We ran PBEsol on Sc2Os3Co (space group R-3m) and found that its cell volume per atom is 15.5 Å3/atom.
When FeCoPt2Ni2 (space group P-6m2) (1 + 1 superlattice) is calculated with MACE-MPA-0 (machine-learned potential), the cell volume per atom is 13.0 Å3/atom.
When CoSi (space group Pnma) is calculated with GFN1-xTB (tight binding) (remark: doubtful: it relaxed to a cell whose proportions differ from the given one's by over 8%), the cell volume per atom is 12.6 Å3/atom.
Experiment gives YNi2Si2 (I4/mmm) a volume of 14.97 Å³/atom (diffraction). We ran r2SCAN+rVV10 on YNi2Si2 (space group P4/nmm) and found that its cell volume per atom is 14.6 Å3/atom.
As measured, MgO (Fm-3m) has a volume of 9.35 Å³/atom (300 K, diffraction). We ran PBEsol on B4 MgO and found that its cell volume per atom is 11.9 Å3/atom.
Measurements on IrSn4 (I41/acd) find a volume of 22.66 Å³/atom (diffraction). We ran r2SCAN on IrSn4 (space group Ccce) and found that its cell volume per atom is 23.1 Å3/atom.
When LiLa2AuO2S2 (space group P-4m2) is calculated with MACE-MPA-0+D3(BJ) (machine-learned potential), the cell volume per atom is 17.3 Å3/atom.
We ran MACE-MPA-0 (machine-learned potential) on MnCdSe2 (space group P-6m2) (4 + 4 superlattice) (remark: not the ground state) and found that its cell volume per atom is 22.2 Å3/atom.
When TaMoRu2Si2 (space group Pmm2) (2 + 2 superlattice) is calculated with PET-OMat-S (machine-learned potential), the cell volume per atom is 14.5 Å3/atom.
When MgNbCo2 (space group Fm-3m) is calculated with LDA, the cell volume per atom is 12.9 Å3/atom.
When Nb3TaTiMo2 (space group R-3m) (2 + 2 superlattice) is calculated with BEEF-vdW, the cell volume per atom is 17.3 Å3/atom.
We ran r2SCAN on Cu2PdAuSn2 (space group P4/nmm) (2 + 2 superlattice) and found that its cell volume per atom is 17.3 Å3/atom.
We ran PET-OMat-S (machine-learned potential) on Ni2Al3 (space group I4/mmm) and found that its cell volume per atom is 12.8 Å3/atom.
We ran PET-MAD-S 1.6 (machine-learned potential) on Hf3Te2Se (space group R32) and found that its cell volume per atom is 22.0 Å3/atom.
Experiment gives AgInSe2 (I-42d) a volume of 27.00 Å³/atom (diffraction). We ran r2SCAN on AgInSe2 (space group Pmn2_1) and found that its cell volume per atom is 28.4 Å3/atom.
When TaMoC2 (space group P-6m2) (4 + 4 superlattice) is calculated with r2SCAN, the cell volume per atom is 10.9 Å3/atom.
We ran r2SCAN on LaScPd2InGa (space group P2/m) (1 + 1 superlattice) and found that its cell volume per atom is 21.3 Å3/atom.
We ran HSE06 on Ag2Ga (space group Cmcm) and found that its cell volume per atom is 17.2 Å3/atom.
When Cr2NiB2 (space group Immm) is calculated with r2SCAN, the cell volume per atom is 8.7 Å3/atom.
When Zr4RhCu (space group Cmmm) is calculated with r2SCAN, the cell volume per atom is 19.3 Å3/atom.
When PdPt2NiSiGe (space group P3m1) (1 + 1 superlattice) is calculated with MACE-MPA-0 (machine-learned potential), the cell volume per atom is 14.8 Å3/atom.
When Mg2GeSiN4 (space group I-4) is calculated with optPBE-vdW, the cell volume per atom is 11.4 Å3/atom.
As measured, WB2 (P6/mmm) has a volume of 8.03 Å³/atom (diffraction). We ran HISS on WB2 (space group R-3m) and found that its cell volume per atom is 9.4 Å3/atom.
We ran r2SCAN on FePtCo2Mn4Pd4 (space group P1) (2 + 2 superlattice) (remark: not the ground state) and found that its cell volume per atom is 14.3 Å3/atom.